{"formula": "BeCd2HgS4", "sg": "I-42m, tetragonal", "xc": "PBEsol", "hole mass (harmonic mean over directions) [m_e]": 0.345, "median energy of the optical transitions [eV]": 5.299}
{"formula": "BeN2Si", "sg": "Pca2_1, orthorhombic", "xc": "r2SCAN", "remark": "doubtful", "hole mass (harmonic mean over directions) [m_e]": 1.502}
{"formula": "C18H16Cl2N4Pd", "sg": "P-1", "xc": "LDA", "remark": "doubtful", "hole mass (harmonic mean over directions) [m_e]": 7.369}
{"formula": "Zr3Si3N8", "sg": "R3", "xc": "PBEsol", "hole mass (harmonic mean over directions) [m_e]": 1.461}
{"formula": "Al5As3P2", "sg": "Imm2, orthorhombic", "xc": "TASK", "hole mass (harmonic mean over directions) [m_e]": 0.417}
{"formula": "BaPb2Te4Tl2", "sg": "C2/m, monoclinic", "xc": "AM05", "hole mass (harmonic mean over directions) [m_e]": 0.237}
{"formula": "Mg2HfZrN4", "sg": "P2/m", "case": "-2% biaxial strain in the (001) plane", "xc": "PBEsol", "hole mass (harmonic mean over directions) [m_e]": 0.467, "energy relative to the unstrained cell [meV/atom]": 13.26, "mean in-plane stress, positive in tension [GPa]": -9.811}
{"formula": "BaBiHgNa", "sg": "F-43m, cubic", "case": "ε_biax = +1.5% in the (111) plane", "xc": "HSE06", "remark": "doubtful", "hole mass (harmonic mean over directions) [m_e]": 0.810}
{"formula": "AlGa2P3", "sg": "Cm, monoclinic", "case": "at a pressure of 2 GPa", "xc": "PBEsol", "hole mass (harmonic mean over directions) [m_e]": 0.316}
{"formula": "BaLi2Nb2O7", "sg": "I4/mmm, tetragonal", "case": "in the unit cell of Li2SrNb2O7", "xc": "r2SCAN", "hole mass (harmonic mean over directions) [m_e]": 1.507}
{"formula": "Se2Sr2Te", "sg": "I4/mmm, tetragonal", "case": "at a pressure of 3 GPa", "xc": "rMS-RPBEl", "hole mass (harmonic mean over directions) [m_e]": 0.550}
{"formula": "F6NaSb", "sg": "Fm-3m, cubic", "xc": "LDA", "remark": "doubtful", "hole mass (harmonic mean over directions) [m_e]": 4.231}
{"formula": "S3Sc2", "sg": "Fddd, orthorhombic", "case": "-0.8% uniaxial deformation along [001]", "xc": "r2SCAN", "hole mass (harmonic mean over directions) [m_e]": 0.449, "energy relative to the unstrained cell [meV/atom]": 0.484, "uniaxial stress, positive in tension [GPa]": -0.919}
{"formula": "GeN8Si4Sn", "sg": "Pm, monoclinic", "case": "+1% uniaxial deformation along [100]", "xc": "GFN1-xTB (tight binding)", "hole mass (harmonic mean over directions) [m_e]": 2.372, "energy relative to the unstrained cell [meV/atom]": 0.677, "uniaxial stress, positive in tension [GPa]": 1.827}
{"formula": "AuLaO2", "sg": "Pnnm, orthorhombic", "case": "under biaxial strain of +1.5% in the (010) plane, other dimensions fixed", "xc": "r2SCAN", "remark": "doubtful", "hole mass (harmonic mean over directions) [m_e]": 1.078}
{"formula": "C16H10ZnN4O2", "sg": "P-1, triclinic", "xc": "r2SCAN+D3(BJ)", "hole mass (harmonic mean over directions) [m_e]": 2.325}
{"formula": "GeTiO3", "sg": "P4mm", "xc": "AM05", "hole mass (harmonic mean over directions) [m_e]": 0.651}
{"formula": "WZ InP", "case": "shear strain of +1.5% between the [0001] and [1-100] directions", "measured": "InP (P63mc): hole mass = 0.81 m_e (nanostructure, along c, magneto-photoluminescence up to 29 T)", "xc": "optB86b-vdW", "hole mass (harmonic mean over directions) [m_e]": 0.138}
{"formula": "NaSbTe2", "sg": "P1, triclinic", "case": "P1 chemical order, 58% hetero-pairs", "xc": "r2SCAN", "hole mass (harmonic mean over directions) [m_e]": 0.825, "energy relative to the C2/c order [meV/atom]": 10.73}
{"formula": "Mo4SeTe7", "sg": "P3m1", "case": "-3.6% biaxial strain in the (0001) plane, other dimensions held", "xc": "r2SCAN+rVV10", "remark": "doubtful: two programs disagree under rev-vdW-DF2", "hole mass (harmonic mean over directions) [m_e]": 0.957}
{"formula": "Cd2Be4Se3Te3", "sg": "P3m1", "xc": "rSCAN", "hole mass (harmonic mean over directions) [m_e]": 0.404}
{"formula": "Ag2HgSiS3Se", "sg": "Cm", "xc": "r2SCAN", "hole mass (harmonic mean over directions) [m_e]": 0.959, "shear modulus (Hill average) [GPa]": 15.63, "Young's modulus (Hill average) [GPa]": 42.69, "Poisson's ratio (Hill average)": 0.366, "longitudinal speed of sound in a polycrystal [km/s]": 3.644}
{"formula": "CH3N3O2Se", "sg": "P-1, triclinic", "case": "ε_biax = -0.8% in the (010) plane", "xc": "rVV10", "remark": "doubtful", "hole mass (harmonic mean over directions) [m_e]": 3.728}
{"formula": "AlInSb2", "sg": "R3m, rhombohedral", "xc": "mBJ", "hole mass (harmonic mean over directions) [m_e]": 0.153}